Task: estimate the DFT-PBE result for lithium magnesium manganese oxide (Li2MgMn3O8) (R-3m).
Answer: average volume per atom 10.1 Å^3/atom

Task: estimate the MACE-MPA-0 (machine-learned potential) result for Al2O3 (aluminum(III) oxide) (Pnnm).
Answer: average volume per atom 13.9 Å^3/atom
Measurements on Al2O3 (R-3c) find a volume of 8.50 Å³/atom (diffraction).

Task: estimate the PET-OMat-S (machine-learned potential) result for As1 Nb1 P1 Ta1 (Imm2).
Answer: average volume per atom 16.9 Å^3/atom

Task: estimate the DFT (LDA) result for 1T-titanium(IV) selenide.
Answer: average volume per atom 20.1 Å^3/atom
Experiment gives it a volume of 21.60 Å³/atom (diffraction).

Task: estimate the DFT-PBE result for yttrium hafnium tin oxide (Y4Hf3SnO14) (R-3m).
Answer: average volume per atom 13.3 Å^3/atom

Task: estimate the PET-OMat-S (machine-learned potential) result for Ge1 Sc2 Se2 Te2 (Imm2).
Answer: average volume per atom 26.9 Å^3/atom

Q: What does DFT-PBE give for potassium nickel palladium arsenide (K4NiPdAs4) (C2/m)?
A: The average volume per atom is 28.3 Å^3/atom.

Q: What does Tersoff (force field) give for C1 Si3 (Imm2)?
A: The average volume per atom is 14.5 Å^3/atom.